compound	space group	case	functional	remark	result	measured
Ag2CdSiSTe3	P1, no. 1	ordered P1 structure with 50% unlike-atom pairs	HSE	-	mass density 5.484 g/cm^3; mean nearest-neighbor separation 2.465 Å; lattice parameter a 7.499 Å; b-axis length 7.522 Å; c lattice constant 8.707 Å	-
C6H12N2PdS4	P-1	-3% biaxial strain in the (100) plane, other dimensions held	r2SCAN+D3(BJ)	doubtful	CBM effective mass 5.74 m0	-
Pb3GeHg2Te6	Cmmm, no. 65	-	GGA-PBEsol	-	electronic density of states near the Fermi level (within about 0.4 eV) 0.318 states/eV per atom	-
ordered Na2AuI2.5Cl0.5	C2/m, no. 12	-	HSE	-	CBM effective mass 0.27 m0	-
Ta4VW	Pmma	-	GAM	-	volume 17 A^3/atom	-
P8S9	R-3m, no. 166	-	r2SCAN+D3(BJ)	-	mass density 2.879 g/cm^3; mean nearest-neighbor separation 2.380 Å; lattice parameter a 3.406 Å; c lattice constant 92.35 Å; avg. 1NN shell distance (P site) 2.419 Å	-
Zr3Cr2C2N3	I4mm	-	HSE	-	largest local magnetic moment (spin contribution) 3.054 Bohr magnetons	-
boron monophosphide	P6_3/mmc, no. 194	(0001)-plane biaxial strain: -0.75%	r2SCAN+rVV10	-	volume 17 A^3/atom	unstrained BP (F-43m): volume = 11.68 Å³/atom (diffraction)
BaVCoP2	I-4m2, no. 119	fixed SrVCoP2 cell	r²SCAN	-	electronic density of states near the Fermi level (within about 0.2 eV) 0.594 states/eV per atom; DOS spin polarization near EF -26.50 %; largest local magnetic moment (spin contribution) 1.197 Bohr magnetons	-
HfAlCN	P3m1, no. 156	-	vdW-DF-C09	doubtful: the gap is so narrow that the bands may be crossed or inverted	computed band-gap energy 0.0 eV	-
KHI2	R-3m	-	HISS	without LO-TO splitting	ω_max(Γ) 597 1/cm	-
Sc2CoAs	Amm2, no. 38	-	WC	-	electronic density of states near the Fermi level (within about 0.2 eV) 0.739 states/eV per atom; Fermi velocity averaged over the Fermi surface 2.047 10⁵ m/s	-